formula	symmetry	case	expt.	theory	remark	result
ordered Ga$_{0.5}$Al$_{0.5}$P	P3m1	+1.5% [0001] uniaxial strain	-	DFT-LDA	without LO-TO splitting	highest phonon wavenumber at q = 0 (without LO–TO splitting) 438 cm^-1
PbSnSTe	Pmm2	+0.5% biaxial strain parallel to (001)	-	DFT (PBE)	-	strain energy per atom 0.391 meV per atom; mean biaxial stress (tension positive) 0.375 GPa
CoCu$_2$	P$\bar{3}$m1	-	-	DFT (PBEsol)	-	c-axis Drude plasma frequency 6.395 eV; direction-averaged ρλ 6.680 10⁻¹⁶ Ω m²; basal-plane ρλ 6.144 10⁻¹⁶ Ω m²; (ρλ)_c 8.093 10⁻¹⁶ Ω m²
NaYZn6P5	I4mm	-	-	DFT (PBE)	-	lattice parameter along the a axis 3.889 angstrom; length of lattice vector c 32.25 angstrom; density 4.488 g/cm3; average nearest-neighbour interatomic distance 2.558 angstrom
orthorhombic tridymite (silica)	C222$_1$	+2% biaxial strain parallel to (001)	unstrained SiO2 (P42/mnm): optical gap 8.75 eV (single crystal, 290 K, optical absorption threshold)	HSE06 hybrid DFT	-	calculated smallest valence-to-conduction band gap at the same k-point 7.216 eV
WZrS$_3$Te	P$\bar{6}$m2	constrained to the WMoS$_3$Te lattice	-	PBE+D3(BJ)	-	average nearest-neighbour interatomic distance 2.564 angstrom; Zr-site bond length averaged over the 6 nearest neighbours 2.709 angstrom
HfZr$_5$N$_6$	C2/m	-	-	DFT-LDA	-	mean atomic volume 11.6 Å3/atom
CoMg$_3$O$_4$	Pm	-	-	MACE-MPA-0 (machine-learned potential)	-	G$_{VRH}$ 48.06 GPa; VRH-averaged elastic modulus E 127.9 GPa; maximum zone-centre vibrational frequency of the computational cell 523.2 cm^-1; Hill-averaged Poisson ratio 0.331; longitudinal wave speed c$_L$ in a polycrystal 7.544 km/s; polycrystalline transverse sound velocity 3.793 km/s